1. SnMnBa2O6 in P-3m1: MACE-MPA-0 (machine-learned potential) (remark: without LO-TO splitting) top zone-centre optical mode 600 cm⁻¹
2. Fe2BiAlO6 in R3, uniaxial strain ∥ [0001]: +0.75%: SCAN hole effective mass (harmonic mean over directions) 1.411 m₀, largest local spin magnetic moment μ_spin 3.968 μB
3. W3NbS7Se in P3m1, uniaxial strain ∥ [1-100]: +1%: PBE+D3(BJ) a-axis length 3.225 Å, lattice parameter c 24.20 Å, crystallographic density Dx 7.263 g cm⁻³, average nearest-neighbor distance 2.432 Å, minimum first-shell distance around S 2.408 Å, longest S–X distance (X = first-shell neighbor) 2.451 Å
4. CdHgZn3S5 in R3m, +1.6% biaxial strain in the (0001) plane: WC electron effective mass m* 0.12 m₀
5. SrCaHf2O6 in I-42m: optB86b-vdW electron effective mass m* 0.81 m₀
6. Ti3Al5 in Pmmm, +1% uniaxial strain along [100]: DFT (PBE) near-Fermi-level density of states (DOS, window half-width ≈ 0.2 eV) 0.590 states/eV per atom
7. Ga4As3N in P-43m: DFT (PBEsol) HV (empirical estimate) 6.503 GPa, aggregate compressional wave velocity VP 5.051 km/s, S-wave velocity of the polycrystalline material 2.786 km/s, Debye temperature derived from elastic moduli 344.2 K
8. ordered Sc0.5In0.5N in P3m1: MACE-MPA-0 (machine-learned potential) elastic stiffness constant C44 42.94 GPa, Hill-averaged Poisson ratio 0.322, aggregate compressional wave velocity VP 5.760 km/s, S-wave velocity of the polycrystalline material 2.953 km/s, Debye temperature derived from elastic moduli 397.2 K
9. HfSSe, 2D form: r2SCAN meta-GGA calculated Eg (direct) 1.902 eV
10. ordered W0.5Mo0.5SeTe in P3m1, uniaxial strain ∥ [1-100]: +0.8%: rev-vdW-DF2 average strain perpendicular to the loading direction -0.164 %
11. ordered Sn0.125Si0.875 in Pm: GFN1-xTB (tight binding) VRH shear modulus G 39.28 GPa, modulus of elasticity (Hill average) 101.5 GPa, Hill-averaged Poisson ratio 0.292, HV (empirical estimate) 5.931 GPa, aggregate compressional wave velocity VP 6.849 km/s, S-wave velocity of the polycrystalline material 3.713 km/s
12. ordered InGa0.5Al0.5O3 in R3, keeping the Sc2GaAlO6 lattice: DFT (PBEsol) electron effective mass m* 0.25 m₀
13. SbBPAs in R3m: r2SCAN meta-GGA crystallographic density Dx 5.227 g cm⁻³, average nearest-neighbor distance 2.138 Å, a-axis length 3.181 Å, lattice parameter c 25.94 Å, mean bond length between the Sb site and its 4 nearest neighbours 3.034 Å
14. Ni5Co4Fe2Mn in Pmmm, uniaxial strain ∥ [001]: +2.4%: DFT (PBEsol) mean atomic volume 10.6 Å³/atom
15. ordered Ga0.25In0.75N in P3m1, under +1.8% shear between [11-20] and [0001]: GFN1-xTB (tight binding) strain energy Es 0.442 meV atom⁻¹, σ_shear 0.481 GPa
16. MgP2ZrS6, 2D form: r2SCAN meta-GGA (remark: doubtful: the cells may be in different spin or electronic states, so their differences needn't come from the stated change) work function 4.16 eV
17. Sb2Ni2Ga2O9 in Pbam: PBE+U ΔHf -1.65 eV per atom
18. NbHfSi2C4 in P3m1, uniaxial strain ∥ [0001]: +1.5%: r2SCAN meta-GGA near-Fermi-level density of states (DOS, window half-width ≈ 0.4 eV) 0.252 states/eV per atom
19. NbZrPb2O6 in P4/mmm: SevenNet-l3i5 (machine-learned potential) elastic stiffness constant C44 40.49 GPa
20. ordered In0.5Ga0.5As in R3m, keeping the InGaP2 lattice: DFT (PBEsol) (remark: without LO-TO splitting) top zone-centre optical mode 285 cm⁻¹
21. Pd3AgCu2Sn2 in Pm, +1.6% biaxial strain in the (001) plane: WC mean atomic volume 15.9 Å³/atom
22. Ge2Mn2O5 in P-3m1: MS2 net spin moment 0.63 μB per atom
23. TiSiC2 in R3m, +3.6% strain along the [0001] axis, no transverse cell relaxation: DFT (PBEsol) average nearest-neighbor distance 1.953 Å, minimum first-shell distance around Ti 2.010 Å, longest Ti–X distance (X = first-shell neighbor) 2.136 Å
24. W3TiS4Se4 in P-6m2: PBE+D3(BJ) mean atomic volume 18.8 Å³/atom
25. zinc-blende ZnS in F-43m, under +1.2% shear between [001] and [110]: DFT (PBEsol) strain energy Es 0.415 meV atom⁻¹, σ_shear 0.582 GPa
26. β-nickel monoaluminide, biaxial ε∥ = +0.75%, (001) plane: MACE-MPA-0 (machine-learned potential) mean atomic volume 12.1 Å³/atom; vs observed: unstrained NiAl (Pm-3m): volume 11.96 Å³/atom (diffraction)
27. zirconium silicate in I41/a, keeping the ZrGeO4 lattice: DFT-LDA electron effective mass m* 3.92 m₀
28. hexagonal InGaO3 in P63/mmc: DFT (PBEsol) ΔHf -1.79 eV per atom
29. Rb in Im-3m: vdW-DF near-Fermi-level density of states (DOS, window half-width ≈ 0.2 eV) 0.778 states/eV per atom, average Fermi velocity 7.959 10⁵ m/s
30. Mg6As3Bi in R-3m: DFT (PBEsol) near-Fermi-level density of states (DOS, window half-width ≈ 0.2 eV) 0.134 states/eV per atom
31. ordered CoNiGe0.5Si1.5 in Pm: DFT (PBEsol) near-Fermi-level density of states (DOS, window half-width ≈ 0.2 eV) 0.381 states/eV per atom
32. Al4B4N4As3P in P-6m2, biaxial ε∥ = +3%, (0001) plane: PBE+D3(BJ) calculated band gap Eg 0.00 eV